AuPdSn<sub>2</sub> in P-31m, no. 162 by GGA-PBE (remark: without LO-TO splitting) -> highest phonon wavenumber at q = 0 (without LO–TO splitting) 180 cm⁻¹
hawleyite (CdS), (111) biaxial strain, ε = +1.5% by GGA-PBEsol (remark: without LO-TO splitting) -> highest phonon wavenumber at q = 0 (without LO–TO splitting) 228 cm⁻¹; vs experiment: CdS (F-43m): highest zone-centre phonon = 246 cm⁻¹ (film, 4.1 nm, 100 K, in situ resonant Raman)
CsMgBi in P4/nmm, no. 129 by GGA-PBEsol (remark: without LO-TO splitting) -> highest phonon wavenumber at q = 0 (without LO–TO splitting) 237 cm⁻¹
Mg<sub>3</sub>Zn<sub>2</sub>CdO<sub>6</sub> in P31m, no. 157 by PBEsol+U (remark: without LO-TO splitting) -> highest phonon wavenumber at q = 0 (without LO–TO splitting) 549 cm⁻¹
CsCl-type TiRu, 3 GPa by GGA-PBEsol (remark: without LO-TO splitting) -> highest phonon wavenumber at q = 0 (without LO–TO splitting) 238 cm⁻¹
AlZrCN in P4/mmm, no. 123 by r²SCAN (remark: without LO-TO splitting) -> highest phonon wavenumber at q = 0 (without LO–TO splitting) 619 cm⁻¹
Rb<sub>2</sub>Cu<sub>2</sub>SeTe in P4mm, no. 99 by GGA-PBEsol (remark: without LO-TO splitting) -> highest phonon wavenumber at q = 0 (without LO–TO splitting) 147 cm⁻¹
Ca<sub>3</sub>PSb in Pmm2, no. 25, -2.25% biaxial strain parallel to (010), zero out-of-plane strain by PET-MAD-S 1.6 (machine-learned potential) (remark: without LO-TO splitting) -> highest phonon wavenumber at q = 0 (without LO–TO splitting) 295 cm⁻¹
chalcopyrite BeSnAs<sub>2</sub> by r²SCAN (remark: without LO-TO splitting) -> highest phonon wavenumber at q = 0 (without LO–TO splitting) 517 cm⁻¹
InAlAsSb in Pmm2, no. 25, +1.5% biaxial strain parallel to (100), zero out-of-plane strain by GGA-PBE (remark: without LO-TO splitting) -> highest phonon wavenumber at q = 0 (without LO–TO splitting) 306 cm⁻¹
ilmenite-type ZnTiO<sub>3</sub> by GGA-PBE (remark: without LO-TO splitting) -> highest phonon wavenumber at q = 0 (without LO–TO splitting) 671 cm⁻¹
WMoS<sub>2</sub>Te<sub>2</sub> in P-6m2, no. 187, uniaxially strained by +1% along [0001] by LDA (remark: without LO-TO splitting) -> highest phonon wavenumber at q = 0 (without LO–TO splitting) 439 cm⁻¹
Y2ScInN4 in P2/m, -1.6% biaxial strain in the (001) plane by GGA-PBEsol (remark: without LO-TO splitting) -> highest phonon wavenumber at q = 0 (without LO–TO splitting) 590 cm⁻¹
wurtzite GaAs in P63mc, -0.75% uniaxial strain along [11-20] by LDA (remark: without LO-TO splitting) -> highest phonon wavenumber at q = 0 (without LO–TO splitting) 277 cm⁻¹; vs experiment: GaAs (P63mc): highest zone-centre phonon = 267 cm⁻¹ (nanostructure, Raman scattering at room temperature)
MgAl<sub>3</sub> in Cmmm, no. 65, (001) biaxial strain, ε = +3% by MACE-MPA-0 (machine-learned potential) (remark: without LO-TO splitting) -> highest phonon wavenumber at q = 0 (without LO–TO splitting) 261 cm⁻¹
KGe<sub>2</sub>Br<sub>5</sub> in I4/mcm, no. 140 by PET-OMat-S (machine-learned potential) (remark: without LO-TO splitting) -> highest phonon wavenumber at q = 0 (without LO–TO splitting) 225 cm⁻¹
vacancy-ordered double perovskite Cs<sub>2</sub>TeCl<sub>6</sub> in Fm-3m, no. 225 by LDA (remark: without LO-TO splitting) -> highest phonon wavenumber at q = 0 (without LO–TO splitting) 282 cm⁻¹; vs experiment: highest zone-centre phonon = 286 cm⁻¹ (powder, Raman)
wurtzite InSb, uniaxially strained by -0.75% along [1-100] by PET-OMAD-S (machine-learned potential) (remark: without LO-TO splitting) -> highest phonon wavenumber at q = 0 (without LO–TO splitting) 175 cm⁻¹; vs experiment: unstrained InSb (zinc blende, F-43m): highest zone-centre phonon = 180 cm⁻¹ (Raman spectroscopy)
ScAlN<sub>2</sub> in P-6m2, no. 187 by r²SCAN (remark: without LO-TO splitting) -> highest phonon wavenumber at q = 0 (without LO–TO splitting) 674 cm⁻¹
SnS<sub>2</sub>, sheet by GGA-PBEsol (remark: without LO-TO splitting) -> highest phonon wavenumber at q = 0 (without LO–TO splitting) 357 cm⁻¹
LiFeS<sub>2</sub>O<sub>8</sub> in C2/m, no. 12 by SevenNet-l3i5 (machine-learned potential) (remark: without LO-TO splitting) -> highest phonon wavenumber at q = 0 (without LO–TO splitting) 1226 cm⁻¹
B2 ScRu, +3% biaxial strain parallel to (111), zero out-of-plane strain by GGA-PBEsol (remark: without LO-TO splitting) -> highest phonon wavenumber at q = 0 (without LO–TO splitting) 206 cm⁻¹
HfC in P63mc by GGA-PBE (remark: without LO-TO splitting) -> highest phonon wavenumber at q = 0 (without LO–TO splitting) 654 cm⁻¹
Cd<sub>2</sub>Ag<sub>3</sub>In<sub>3</sub> in P-6m2, no. 187 by PET-MAD-S 1.6 (machine-learned potential) (remark: without LO-TO splitting) -> highest phonon wavenumber at q = 0 (without LO–TO splitting) 151 cm⁻¹
Nb2Zr2TiN5 in R-3m by MACE-MPA-0 (machine-learned potential) (remark: without LO-TO splitting) -> highest phonon wavenumber at q = 0 (without LO–TO splitting) 485 cm⁻¹
Zr<sub>3</sub>NbMo<sub>2</sub>N<sub>6</sub> in Cm, no. 8 by PET-MAD-S 1.6 (machine-learned potential) (remark: without LO-TO splitting) -> highest phonon wavenumber at q = 0 (without LO–TO splitting) 597 cm⁻¹
cubic K<sub>3</sub>Bi by LDA (remark: without LO-TO splitting) -> highest phonon wavenumber at q = 0 (without LO–TO splitting) 119 cm⁻¹
Ag<sub>2</sub>Pb in Fm-3m, no. 225 by GGA-PBE (remark: without LO-TO splitting) -> highest phonon wavenumber at q = 0 (without LO–TO splitting) 115 cm⁻¹
Ca3AsSb in Pm-3m, -2.4% uniaxial strain along [110] by GGA-PBEsol (remark: without LO-TO splitting) -> highest phonon wavenumber at q = 0 (without LO–TO splitting) 327 cm⁻¹
Ge<sub>3</sub>Si in P-4m2, no. 115 by GFN1-xTB (tight binding) (remark: without LO-TO splitting) -> highest phonon wavenumber at q = 0 (without LO–TO splitting) 318 cm⁻¹
Ru<sub>4</sub>Ge<sub>3</sub>C in R3, no. 146 by PET-MAD-S 1.6+D3(BJ) (machine-learned potential) (remark: without LO-TO splitting) -> highest phonon wavenumber at q = 0 (without LO–TO splitting) 633 cm⁻¹
ScBiFe<sub>2</sub>O<sub>6</sub> in R3, no. 146 by MACE-MPA-0 (machine-learned potential) (remark: without LO-TO splitting) -> highest phonon wavenumber at q = 0 (without LO–TO splitting) 569 cm⁻¹